- In6NiRh5 in P2/m: DFT (PBEsol) volume per atom 16.0 Å³/atom
- CaLaSr2Te4 in P2/m: PET-OMAD-S (machine-learned potential) volume per atom 33.8 Å³/atom
- Ag5BrF4 in I4/m: WC volume per atom 15.9 Å³/atom
- BaGdO2 in C2/m: DFT (PBEsol) volume per atom 16.8 Å³/atom
- In2NNi6 in Fm-3m: DFT (PBEsol) volume per atom 11.7 Å³/atom
- NiCuIn4 in P4/mmm: DFT (PBEsol) volume per atom 19.7 Å³/atom
- L12 ZnPt3 in Pm-3m: OFR2 volume per atom 14.6 Å³/atom; vs measured: volume 14.75 Å³/atom (diffraction)
- CuCo2As2O8 in P-1: HSE06 hybrid DFT volume per atom 12.2 Å³/atom